{"compound": "FrCs3Pt2H4", "space_group": "Amm2", "method": "r²SCAN", "formation enthalpy [eV/atom]": -0.38}
{"compound": "Nb5 Ru3", "space_group": "P4/mmm", "method": "TASK", "computed VBM–CBM gap [eV]": 0.00}
{"compound": "Bi3 Mn6 S1 Se2", "space_group": "C2/m", "method": "PBEsol", "remark": "not the ground state", "bulk modulus B [GPa]": 82}
{"compound": "Al1 Mo1 W1", "space_group": "Cmcm", "method": "PBEsol", "electronic DOS in a window of about ±0.2 eV centered on the Fermi energy [states/eV per atom]": 0.565, "G_Hill [GPa]": 101.4, "Young's modulus E in the Hill approximation [GPa]": 263.8, "orientationally averaged unscreened plasma frequency [eV]": 5.606, "⟨ρλ⟩ (orientational average) [10⁻¹⁶ Ω m²]": 9.623, "ν_H": 0.301}
{"compound": "Mn3Al2Sn", "space_group": "P-3m1", "method": "r²SCAN", "electronic DOS in a window of about ±0.2 eV centered on the Fermi energy [states/eV per atom]": 0.579, "spin polarization near the Fermi level [%]": -58.23, "maximum atom-resolved spin moment [Bohr magnetons]": 3.391}
{"compound": "TaNb2Cu6In3", "space_group": "Cmmm", "method": "PBEsol", "bulk modulus B [GPa]": 142}
{"compound": "In2Ga2Se2STe", "space_group": "Cm", "method": "r²SCAN", "remark": "doubtful: it includes the strain energy of another functional's geometry", "formation energy referenced to the Cm phases of In2Ga2Se3Te and In2Ga2S3Te [meV per atom]": 10.02}
{"compound": "Mg1 Rh5", "space_group": "P-62m", "method": "PET-OMat-S (machine-learned potential)", "formation enthalpy [eV/atom]": -0.11}
{"compound": "Cd2Ga2O5", "space_group": "R3m", "method": "PBEsol", "volume [A^3/atom]": 12.6}
{"compound": "Hf2Sn", "space_group": "Cmmm", "method": "r²SCAN", "electronic DOS in a window of about ±0.2 eV centered on the Fermi energy [states/eV per atom]": 0.611}
{"compound": "ZrZn5", "space_group": "Cmmm", "method": "PBEsol", "remark": "without LO-TO splitting", "top zone-centre optical mode [cm⁻¹]": 231}
{"compound": "F6 Na1 Rh1", "space_group": "R-3", "system": "(0001) biaxial strain, ε = -1.6%", "method": "r²SCAN", "electronic DOS in a window of about ±0.2 eV centered on the Fermi energy [states/eV per atom]": 0.680, "spin polarization near the Fermi level [%]": -100, "maximum atom-resolved spin moment [Bohr magnetons]": 1.098}
{"compound": "As1 Hg2 I2", "space_group": "P-1", "system": "under 4 GPa pressure", "method": "r²SCAN+D3(BJ)", "lowest optical-branch frequency at the BZ center (negative for an imaginary mode) [cm⁻¹]": 29.94}
{"compound": "Nb3Pd2", "space_group": "I4/mmm", "system": "-3% biaxial strain in the (001) plane", "method": "PBEsol", "remark": "without LO-TO splitting", "top zone-centre optical mode [cm⁻¹]": 236}
{"compound": "Cd3Zn2Se2Te3", "space_group": "Imm2", "system": "+2% biaxial strain in the (010) plane, other dimensions held", "method": "HSE06", "computed VBM–CBM gap [eV]": 1.32}
{"compound": "Cd2 Hg1 Se5 Zn2", "space_group": "R3m", "method": "r²SCAN", "volume [A^3/atom]": 26.5}
{"compound": "Al3 In4 N7", "space_group": "R3m", "method": "r²SCAN", "CBM effective mass [m₀]": 0.13}
{"compound": "Be1 Cd4 Mg1 Se2 Te4", "space_group": "C2", "system": "[010] axis strained uniaxially by +1%", "method": "HSE06", "computed VBM–CBM gap [eV]": 1.74}
{"compound": "As3 Ga2 In2 Sb1", "space_group": "Fmm2", "method": "HSE06", "CBM effective mass [m₀]": 0.03}
{"compound": "Cl1 F3 K2 Pd1", "space_group": "Amm2", "method": "r²SCAN", "volume [A^3/atom]": 19.7}
{"compound": "HfGe", "space_group": "P63/mmc", "method": "TM", "electronic DOS in a window of about ±0.2 eV centered on the Fermi energy [states/eV per atom]": 0.128}
{"compound": "Cu3Au-type HfIr3", "method": "MS2", "electronic DOS in a window of about ±0.2 eV centered on the Fermi energy [states/eV per atom]": 0.654, "mean Fermi velocity ⟨v_F⟩ [10⁵ m/s]": 5.097}
{"compound": "Ba2Er2O5", "space_group": "C2/m", "method": "PBEsol", "volume [A^3/atom]": 16.7}
{"compound": "Ga2 V1 Zn1", "space_group": "P4/mmm", "method": "MACE-MPA-0 (machine-learned potential)", "G_Hill [GPa]": 46.84, "Young's modulus E in the Hill approximation [GPa]": 122.2, "single-crystal elastic constant C11 [GPa]": 157.9, "single-crystal elastic constant C12 [GPa]": 73.74, "single-crystal elastic constant C13 [GPa]": 77.71, "single-crystal elastic constant C33 [GPa]": 162.4}
{"compound": "zirconium nitride bromide", "space_group": "Pmmn", "method": "r²SCAN+D3(BJ)", "crystal density [g/cm³]": 4.770, "average nearest-neighbour interatomic distance [angstrom]": 2.346, "cell length a [angstrom]": 3.611, "b [angstrom]": 4.104, "c-axis lattice parameter [angstrom]": 8.699, "average of the 4 shortest interatomic distances from the Zr site [angstrom]": 2.144, "experiment": "a = 4.116, b = 3.581, c = 8.701 Å (on the paper's own axes)"}
{"compound": "Co1 Cu1 Mn3 Zr1", "space_group": "R3m", "method": "LDA", "remark": "doubtful: it includes the strain energy of another functional's geometry", "formation energy referenced to the F-43m phases of ZrCo4Cu and ZrMn4Cu [meV per atom]": -0.776}
{"compound": "half-Heusler ScPdSb", "space_group": "F-43m", "system": "+0.5% biaxial strain in the (001) plane", "method": "r²SCAN", "crystal density [g/cm³]": 7.057, "average nearest-neighbour interatomic distance [angstrom]": 2.753, "minimum first-shell coordination distance d_min of Sc [angstrom]": 2.753, "maximum distance from Sc to its first-shell neighbors [angstrom]": 2.753, "ε_⊥ (normal to the (001) plane) [%]": -0.507}
{"compound": "Y2HfNiCu2Al3", "space_group": "Amm2", "method": "HSE06", "electronic DOS in a window of about ±0.2 eV centered on the Fermi energy [states/eV per atom]": 0.548}
{"compound": "LaBiRuAlO6", "space_group": "R3", "system": "at 6 GPa", "method": "PBEsol", "volume [A^3/atom]": 11.1}
{"compound": "Br6 K2 Th1", "space_group": "P-31m", "system": "[11-20] axis strained uniaxially by +1%", "method": "MS0", "computed VBM–CBM gap [eV]": 4.49}
{"compound": "Hg1 Mg2 O3", "space_group": "Pmmm", "method": "r²SCAN", "formation enthalpy [eV/atom]": -1.91}
{"compound": "In2 Ir3 Zr2", "space_group": "R-3m", "method": "HSE06", "volume [A^3/atom]": 18.9}